According to PBEsol, hexagonal Co4InGa in P-6m2, hexagonal has a calculated band gap of 0.00 eV.
According to HSE06, orthorhombic Ba2ZrTiO6 in Amm2, orthorhombic (-1.5% (001) biaxial strain) has a calculated band gap of 4.35 eV. In experiments on unstrained Ba2ZrTiO6 (alloy, Pm-3m), the band gap is 3.3 eV (diffuse reflectance).